Computed values

GaYO3 (C2/m)
functional: DFT (PBE)
mh* (harmonic average over directions): 2.551 mₑ

K2TaSbO6 (Fm-3m)
functional: DFT (PBE)
bulk modulus K: 169 GPa

SnGeSeTe (Pmn21), -1% uniaxial strain along [001]
functional: optB88-vdW
V/N: 30.1 Å3/atom

GeSiO4 (Ima2), at 3 GPa
functional: DFT (PBEsol)
electron band mass: 0.69 mₑ

GeSi4 (R3m), +1% uniaxial strain along [0001]
functional: PET-OMAD-S (machine-learned potential)
V/N: 20.6 Å3/atom

TiTaN2 (Imm2)
functional: PW91
minimum optical phonon frequency ω_min at the Γ point (imaginary modes negative): 219.4 cm⁻¹

RhF3 (R-3c)
functional: DFT (PBE)
mh* (harmonic average over directions): 2.704 mₑ

TcReO6 (P4/mmm)
functional: PET-OMat-S (machine-learned potential)
remark: without LO-TO splitting
highest phonon wavenumber at q = 0 (without LO–TO splitting): 848 cm⁻¹

Si3Ge2Sn (Imm2), -1.6% uniaxial strain along [100]
functional: PBE0
remark: doubtful: the step to a band edge, which was taken from another method's bands, may not hold here
theoretical band gap: 1.51 eV

ZnTe, +1% biaxial strain in the (001) plane
functional: PBE+D3(BJ)
remark: doubtful
average ε∞: 8.903
measured: unstrained ZnTe (F-43m): electronic permittivity 7.3 (optical dielectric constant)

TiMo3N4 (R-3m)
functional: optB88-vdW
density of states within about 0.2 eV of the Fermi energy: 0.557 states/eV per atom

CaFeO2 (P4/mmm)
functional: DFT (PBEsol)
unit-cell parameter a: 3.782 Å
unit-cell edge length c: 3.167 Å
density ρ: 4.690 g/cm3
mean nearest-neighbor separation: 2.035 Å
measured: a = 3.891, c = 3.354 Å (diffraction)

ferroelectric NbLiO3 (R3c)
functional: DFT (PBEsol)
second-order elastic constant C33: 237.8 GPa
second-order elastic constant C44: 61.90 GPa
Poisson's ratio (Hill): 0.258
aggregate compressional wave velocity VP: 6.639 km/s
transverse elastic wave velocity in the polycrystal: 3.793 km/s
θD^el: 572.9 K
measured: C33 245 GPa (single crystal, constant field), C44 59.5 GPa (single crystal, congruent composition), Poisson's ratio 0.25, longitudinal speed of sound 6.57 km/s (acoustic velocity for backward Brillouin scattering), transverse speed of sound 3.57 km/s, Debye temperature 503 K (diffraction, niobium-rich crystal, X-ray Debye-Waller factor)

TaYLa2O7 (Cmmm)
functional: r2SCAN meta-GGA
remark: doubtful: it includes the strain energy of another functional's geometry
heat of formation: -3.64 eV per atom

PbGeSTe (Pmm2)
functional: DFT (PBEsol)
theoretical band gap: 0.00 eV

Ba2SnTiO6 (Amm2), +1% biaxial strain in the (001) plane
functional: PET-MAD-S 1.6 (machine-learned potential)
strain energy per atom: 2.666 meV/atom
average in-plane stress (tensile positive): 3.087 GPa

Al6P5As (P3m1), +2% biaxial strain in the (0001) plane, other dimensions held
functional: DFT (PBEsol)
strain energy per atom: 10.17 meV/atom
average in-plane stress (tensile positive): 3.819 GPa

MoP (P6_3/mmc), started as NiAs type
functional: PET-MAD-S 1.6 (machine-learned potential)
heat of formation: -0.66 eV per atom

MnCoPd3Ni3 (P4mm), +1% uniaxial strain along [001]
functional: DFT (PBE)
unit-cell parameter a: 3.741 Å
unit-cell edge length c: 7.456 Å
density ρ: 9.693 g/cm3
mean nearest-neighbor separation: 2.572 Å
minimum distance from Ni to its nearest neighbors: 2.536 Å
maximum first-shell Ni–neighbour separation r_max: 2.691 Å

GaInO3 (R3c), -3% biaxial strain in the (0001) plane
functional: AM05
V/N: 10.9 Å3/atom
measured: unstrained GaInO3 (P63/mmc): volume 11.42 Å³/atom (diffraction)

Ba3CoGe5O14 (P321)
functional: PBE+U
largest atomic spin magnetic moment: 2.740 μ_B

D022 Ni3V (I4/mmm)
functional: DFT (PBEsol)
heat of formation: -0.27 eV per atom

CuWO4 (P-1), -0.5% uniaxial strain along [010]
functional: DFT (PBE)
largest atomic spin magnetic moment: 0.610 μ_B
strain energy per atom: 0.154 meV/atom
tension-positive uniaxial stress: -0.706 GPa
measured: unstrained CuWO4 (triclinic cuproscheelite, P-1): ordered moment 0.67 μB (for Cu)

Zr2NbO6 (Immm)
functional: DFT (PBE)
density of states within about 0.2 eV of the Fermi energy: 0.657 states/eV per atom
GH: 97.39 GPa
Young's modulus (Voigt–Reuss–Hill average): 257.8 GPa

MoWS3Se (P3m1), -0.5% biaxial strain in the (0001) plane
functional: PBE+D3(BJ)
strain component in the direction normal to (0001): 0.178 %

V2O5 (C2/m)
functional: r²SCAN+D3(BJ)-ATM
energy difference ΔE with respect to the Pmmn phase: 165.4 meV/atom

TaPtS4 (P2/m)
functional: LAK
density of states within about 0.2 eV of the Fermi energy: 0.564 states/eV per atom

Al4Te2SeS (P3m1)
functional: SCAN
electron band mass: 0.46 mₑ

Ga2FeHf6 (P-62m)
functional: DFT (PBE)
density of states within about 0.2 eV of the Fermi energy: 1.033 states/eV per atom

GeScGaSe4 (I-4m2)
functional: PET-OMat-S (machine-learned potential)
remark: without LO-TO splitting
highest phonon wavenumber at q = 0 (without LO–TO splitting): 244 cm⁻¹

W2S3Se (P2_1/m)
functional: PBE+rVV10L
remark: doubtful: it includes the strain energy of another functional's geometry
energy difference ΔE with respect to the Pmm2 ordered configuration: -0.789 meV/atom

HgMg3 (Pm-3m)
functional: DFT (PBE)
V/N: 22.3 Å3/atom
measured: HgMg3 (R32): volume 21.68 Å³/atom (diffraction)